First-principles data

[GGA-PBEsol] monoclinic K2NiO4Pb (space group P2/m), alternating spin-up and spin-down (100) planes: net magnetization = 0.00 μB/atom
[HSE06] C2Ca-III: atomic volume = 16.3 Å3/atom; vs experiment: C2Ca (P-1): volume = 16.32 Å³/atom (diffraction)
[SG4] hexagonal S4Sb3 (space group P63/m): heat of formation = -0.07 eV per atom
[GW (G₀W₀@HSE06)] cubic Al2RuTi (space group F-43m), ε_biax = +1.5% in the (111) plane: theoretical direct band gap = 0.588 eV
[r²SCAN] tetragonal FeMn3Ti4 (space group P4/mmm): unit-cell parameter a = 2.955 Å, c-axis lattice parameter = 11.85 Å, mass density = 6.614 g cm⁻³, average nearest-neighbor distance = 2.560 Å
[HSE06] rhombohedral Ge12SiSn3 (space group R3m), ε_biax = -1.6% in the (0001) plane: mean biaxial stress (tension positive) = -2.743 GPa
[AM05] MgO3Si post-perovskite (remark: doubtful): mh* (harmonic average over directions) = 1.089 m_0
[r2SCAN+SOC] hexagonal BaCu2Pt3 (space group P6/mmm), under uniaxial strain of +2.4% in the [0001] direction: theoretical bandgap energy = 0.00 eV